{"compound": "UPt2Si2", "space_group": "P4/nmm", "method": "GGA-PBE", "net magnetization [Bohr magnetons per atom]": 0.00}
{"compound": "LaB4N5", "space_group": "P21", "method": "r²SCAN", "net magnetization [Bohr magnetons per atom]": 0.00}
{"compound": "TlAlSi2S6", "space_group": "P1", "method": "r2SCAN+rVV10", "net magnetization [Bohr magnetons per atom]": 0.00}
{"compound": "YScCl3", "space_group": "C2/m", "method": "r2SCAN+rVV10", "net magnetization [Bohr magnetons per atom]": 0.00}
{"compound": "RbAuI2", "space_group": "C2/c", "method": "r2SCAN+rVV10", "net magnetization [Bohr magnetons per atom]": 0.00}
{"compound": "SiAsH", "space_group": "R-3", "method": "r²SCAN", "net magnetization [Bohr magnetons per atom]": 0.00}
{"compound": "Cu3Mg4ZrO12", "space_group": "Im-3", "method": "r²SCAN", "remark": "the magnetic order is undecided", "net magnetization [Bohr magnetons per atom]": 0.15}
{"compound": "SrCrF6", "space_group": "R-3", "method": "r²SCAN", "net magnetization [Bohr magnetons per atom]": 0.25}
{"compound": "α-GaAsO4", "method": "r2SCAN+rVV10", "net magnetization [Bohr magnetons per atom]": 0.00}
{"compound": "Sm2Mg7Sb7", "space_group": "P-3m1", "method": "r²SCAN", "remark": "4f moments left out", "net magnetization [Bohr magnetons per atom]": 0.00}
{"compound": "Si2NH7", "space_group": "P21", "method": "r2SCAN+D4", "net magnetization [Bohr magnetons per atom]": 0.00}
{"compound": "Heusler Co2FeGe", "space_group": "Fm-3m", "method": "GGA-PBE", "net magnetization [Bohr magnetons per atom]": 1.41, "lab value": "saturation moment per atom = 1.42 μB (polycrystal, saturation magnetisation at 5 K)"}
{"compound": "Ti6FeSb", "space_group": "P42/mnm", "method": "r²SCAN", "net magnetization [Bohr magnetons per atom]": 0.00}
{"compound": "CsYMnTe3", "space_group": "Cmcm", "method": "r2SCAN+rVV10", "net magnetization [Bohr magnetons per atom]": 0.00}
{"compound": "Li4Ag2Sn", "space_group": "C2/m", "method": "r2SCAN+rVV10", "net magnetization [Bohr magnetons per atom]": 0.00}
{"compound": "MgBe5P4", "space_group": "R3m", "method": "r²SCAN", "net magnetization [Bohr magnetons per atom]": 0.00}
{"compound": "TaIrB2", "space_group": "Pnma", "method": "GGA-PBE", "net magnetization [Bohr magnetons per atom]": 0.00}
{"compound": "Na2NiTiO4", "space_group": "Pmma", "method": "r2SCAN+U", "net magnetization [Bohr magnetons per atom]": 0.00}
{"compound": "SrBiCuTe3", "space_group": "Cmcm", "method": "r2SCAN+rVV10", "net magnetization [Bohr magnetons per atom]": 0.00}
{"compound": "YNiP", "space_group": "Pnma", "method": "GGA-PBE", "net magnetization [Bohr magnetons per atom]": 0.00}
{"compound": "EuNbB4", "space_group": "Cmmm", "method": "r²SCAN", "net magnetization [Bohr magnetons per atom]": 0.00}
{"compound": "YCd3", "space_group": "Fm-3m", "method": "r²SCAN", "net magnetization [Bohr magnetons per atom]": 0.00}
{"compound": "Ru2CrSi", "space_group": "Fm-3m", "method": "GGA-PBE", "net magnetization [Bohr magnetons per atom]": 0.00}
{"compound": "LaMgIrIn4", "space_group": "P4/mmm", "method": "r²SCAN", "net magnetization [Bohr magnetons per atom]": 0.00}